{"formula": "rocksalt indium antimonide", "sg": "No. 225", "xc": "GGA-PBE", "atomic volume [Å³/atom]": 29, "experimental value": "InSb (F-43m): volume = 33.98 Å³/atom (diffraction)"}
{"formula": "ordered Sn0.5Ge0.5O2", "sg": "No. 65", "case": "(001)-plane biaxial strain: -2%", "xc": "rigid-ion Morse (force field)", "atomic volume [Å³/atom]": 10}
{"formula": "Ge7C", "sg": "C2/m", "case": "+1.5% biaxial strain in the (001) plane", "xc": "PET-OMAD-S (machine-learned potential)", "atomic volume [Å³/atom]": 20}
{"formula": "K2CdF2Cl2", "sg": "No. 123", "xc": "rev-vdW-DF2", "atomic volume [Å³/atom]": 26}
{"formula": "HfZr4CN4", "sg": "No. 160", "case": "(0001)-plane biaxial strain: +3%", "xc": "GGA-PBE", "atomic volume [Å³/atom]": 13}
{"formula": "ε-iron monosilicide", "sg": "No. 198", "case": "uniaxial [001] strain of -1%", "xc": "SevenNet-0 (machine-learned potential)", "atomic volume [Å³/atom]": 11}
{"formula": "Hg2InAs", "sg": "No. 194", "case": "at 2 GPa", "xc": "GGA-PBEsol", "atomic volume [Å³/atom]": 24}
{"formula": "CsKAgInCl6", "sg": "No. 131", "xc": "PET-MAD-S 1.6 (machine-learned potential)", "atomic volume [Å³/atom]": 28}